{"compound": "HfPdCuSn2", "space_group": "I-4m2", "method": "DFT (r2SCAN)", "mass density [g/cc]": 10.10, "mean distance to the closest neighbouring atom [Å]": 2.715, "a [Å]": 3.950, "c [Å]": 12.35, "mean bond length between the Sn site and its 5 nearest neighbours [Å]": 2.641}
{"compound": "VNb2W3 intermetallic", "space_group": "P4/mmm", "method": "TPSS", "atomic volume [A^3/atom]": 16.0}
{"compound": "Br4 Cl1 I1 Sc2", "space_group": "Cm", "method": "vdW-DF2", "harmonic mean of the directional hole effective masses [m_0]": 1.312, "highest zone-center phonon frequency of the computed cell [cm-1]": 283.3, "alloy formation enthalpy from the C2/m parent compounds ScBr2I and ScBr2Cl [meV per atom]": 2.993}
{"compound": "alpha-quartz germanium dioxide", "system": "(0001) in-plane biaxial strain of +3%, no out-of-plane cell relaxation", "experiment": "unstrained GeO2 (P3121): highest zone-centre phonon 960 cm⁻¹ (Raman)", "method": "hybrid DFT (HSE06)", "remark": "without LO-TO splitting", "highest optical phonon frequency at Γ [cm-1]": 977}
{"compound": "H4GeNCl3", "space_group": "R3", "method": "HSE06+D3", "atomic volume [A^3/atom]": 18.3}
{"compound": "ZrTi2Mo intermetallic", "space_group": "P4/mmm", "method": "EAM (force field)", "remark": "doubtful: it relaxed to a cell whose proportions differ from the given one's by over 8%", "lowest q = 0 optical phonon frequency ν_opt (minus sign if imaginary) [cm-1]": 145.1}
{"compound": "ordered Cs0.25Rb0.75I2", "space_group": "Cm", "method": "DFT (r2SCAN)", "theoretical band gap Eg [eV]": 1.73}
{"compound": "BaAuO2", "space_group": "P63/mmc", "system": "+3.38% shear strain between [0001] and [11-20]", "method": "DFT (LDA)", "electronic density of states near the Fermi level (within about 0.2 eV) [states/eV per atom]": 1.510}
{"compound": "Ca2Pd3Sb", "space_group": "R-3m", "method": "TM", "theoretical band gap Eg [eV]": 0.00}
{"compound": "ordered CaAs0.5P3.5", "space_group": "P1", "method": "DFT (r2SCAN)", "atomic volume [A^3/atom]": 23.6}
{"compound": "Y6Al5InO18", "space_group": "Cm", "method": "DFT-PBEsol", "bulk elastic modulus [GPa]": 172}
{"compound": "NbNi4 intermetallic", "space_group": "I4/m", "method": "DFT (r2SCAN)", "atomic volume [A^3/atom]": 11.8}
{"compound": "C1 Nb1 Sn1 W1", "space_group": "P-3m1", "method": "PET-MAD-S 1.6 (machine-learned potential)", "lowest q = 0 optical phonon frequency ν_opt (minus sign if imaginary) [cm-1]": 55.97}
{"compound": "Ti2Se3 (titanium selenide)", "space_group": "R-3c", "system": "under biaxial strain of +1% in the (0001) plane", "method": "MACE-MPA-0 (machine-learned potential)", "strain energy per atom [meV per atom]": 1.388, "mean in-plane stress (negative in compression) [GPa]": 1.046}
{"compound": "Cs2SnCl4I2", "space_group": "I4/mmm", "method": "rVV10", "theoretical band gap Eg [eV]": 1.17}
{"compound": "TiWAl intermetallic", "space_group": "I4mm", "method": "hybrid DFT (HSE06)", "theoretical band gap Eg [eV]": 0.00}
{"compound": "Cd2C3 (cadmium carbide)", "space_group": "C2/m", "method": "MGGAC", "theoretical Eg^dir [eV]": 0.709}
{"compound": "Hf2TaWC4", "space_group": "Cmmm", "method": "PET-OMat-S (machine-learned potential)", "G_Hill [GPa]": 191.0, "E_VRH [GPa]": 467.0, "Poisson's ratio νH in the Hill approximation": 0.223, "aggregate compressional wave velocity VP [km s⁻¹]": 6.224, "S-wave velocity of the polycrystalline material [km s⁻¹]": 3.718, "ΘD (elastic) [K]": 541.7}
{"compound": "W6AlGa2C3 (tungsten aluminum gallium carbide)", "space_group": "Cm", "method": "HSEsol", "theoretical band gap Eg [eV]": 0.00}
{"compound": "LaInS2 (lanthanum indium sulfide)", "space_group": "R-3m", "method": "TM", "harmonic mean of the directional hole effective masses [m_0]": 0.381}
{"compound": "β-ZrSi", "space_group": "Cmcm", "system": "+3% biaxial strain in the (010) plane", "method": "OFR2", "remark": "doubtful", "mean magnitude of the group velocity on the Fermi surface [10⁵ m/s]": 3.868}
{"compound": "Sr3Hf2TiPt6", "space_group": "Cmmm", "method": "rev-vdW-DF2", "electronic density of states near the Fermi level (within about 0.4 eV) [states/eV per atom]": 0.587}
{"compound": "NbVW intermetallic", "space_group": "Imma", "method": "DFT (r2SCAN)", "electronic density of states near the Fermi level (within about 0.2 eV) [states/eV per atom]": 0.450, "direction-averaged Drude plasma frequency [eV]": 4.334, "product of resistivity and electron mean free path, averaged over directions [10⁻¹⁶ Ω m²]": 14.60}
{"compound": "Ge1 H6 K2", "space_group": "P-3m1", "method": "DFT-PBEsol", "lowest q = 0 optical phonon frequency ν_opt (minus sign if imaginary) [cm-1]": 114.2}
{"compound": "scheelite-type strontium molybdate", "space_group": "I41/a", "system": "under biaxial strain of -0.75% in the (001) plane", "method": "PET-MAD-S 1.6 (machine-learned potential)", "strain energy per atom [meV per atom]": 0.768, "mean in-plane stress (negative in compression) [GPa]": -1.125}
{"compound": "calcium magnesium silicide", "space_group": "P4/nmm", "experiment": "CaMgSi (Pnma): band gap 0.26 eV (photoemission)", "method": "DFT (r2SCAN)", "theoretical Eg^dir [eV]": 0.269}
{"compound": "In4Se5S", "space_group": "Pm", "method": "DFT-PBEsol", "G_Hill [GPa]": 12.40, "E_VRH [GPa]": 32.41, "Poisson's ratio νH in the Hill approximation": 0.306, "aggregate compressional wave velocity VP [km s⁻¹]": 2.814, "S-wave velocity of the polycrystalline material [km s⁻¹]": 1.487}
{"compound": "Ba2Sr2Zn intermetallic", "space_group": "P4/mmm", "method": "DFT (LDA)", "heat of formation [eV atom⁻¹]": 0.02}
{"compound": "LiHfRhGe", "space_group": "F-43m", "method": "hybrid DFT (HSE06)", "theoretical band gap Eg [eV]": 2.04}
{"compound": "ScBiV2O8 (scandium bismuth vanadium oxide)", "space_group": "I-4m2", "method": "SG4", "atomic volume [A^3/atom]": 13.0}
{"compound": "B4 N3 P1", "space_group": "P3m1", "method": "PET-OMat-S (machine-learned potential)", "G_Hill [GPa]": 104.2, "E_VRH [GPa]": 275.8, "single-crystal elastic constant C11 [GPa]": 325.7, "single-crystal elastic constant C12 [GPa]": 252.1, "single-crystal elastic constant C13 [GPa]": 127.3, "single-crystal elastic constant C33 [GPa]": 721.7}
{"compound": "C2 Li1 O2", "space_group": "C2/m", "method": "DFT-PBEsol", "lowest q = 0 optical phonon frequency ν_opt (minus sign if imaginary) [cm-1]": 86.49}